With the RPA on a reaction (on r2SCAN's orbitals), we obtain for AlRb2H5 (#123) an average energy to remove all H2 in the random phase approximation of 1.00 eV per molecule.
Calculations on NdZnAsO (P4/nmm) with hybrid DFT (HSE06) (remark: 4f levels left out) yield a calculated direct band gap of 1.60 eV. In the lab, it shows a band gap of 1.9 eV (optical).
With DFT (r2SCAN), we obtain for Ti3ON (#12) a shear modulus G of 95 GPa and an E of 248 GPa.
Calculations on GaIr4Sc3 (#47) with DFT (r2SCAN) yield a crystallographic density D_x of 12.79 g/cm^3, an energy relative to the most stable decomposition products of 26 meV per atom, a cohesive energy E_c of 6.38 eV per atom and a total DOS at the Fermi energy of 0.13 per eV per atom.
Calculations on BaB2Se6 (#64) with DFT (r2SCAN) yield a total magnetic moment per atom of 0.00 Bohr magnetons per atom.
With DFT (r2SCAN), we obtain for V6GeP (#200) a cell volume per atom of 12.7 Å³/atom.
With DFT (r2SCAN), we obtain for Ni2Th (#65) a calculated energy gap of 0.00 eV.
With DFT (r2SCAN), we obtain for Pb2ZnBeAs4 (#82) an E_f of -0.10 eV per atom.
With DFT (r2SCAN), we obtain for Fe2Co3Al (Cmmm) a bulk modulus B_0 of 205 GPa.
With r2SCAN+DMFT at 600 K with a fixed double counting, we obtain for NiRhP (P4/nmm) a percentage of magnetic-ion-derived states at the poorer edge of the DMFT gap E_g, reported as 0 if E_g is zero or set by a wide band of 0.00 %.
With hybrid DFT (HSE06), we obtain for PdGa2 (Fm-3m) a calculated energy gap of 0.00 eV.
With r2SCAN+rVV10, we obtain for Cd2MgS3 (#44) a cell volume per atom of 24.1 Å³/atom.
Calculations on Sm2CuS (Cmcm) with hybrid DFT (HSE06) (remark: 4f levels left out) yield a calculated energy gap of 0.00 eV.
With DFT (r2SCAN), we obtain for the NiTaB2 (101) surface (#62) (spin polarisation off) a work function φ of 4.54 eV.
Calculations on ScTlS2 (#194) with DFT (r2SCAN) yield an E_f of -1.59 eV per atom.
With DFT (r2SCAN), we obtain for BaMgPF (P4/nmm) a total magnetic moment per atom of 0.00 Bohr magnetons per atom.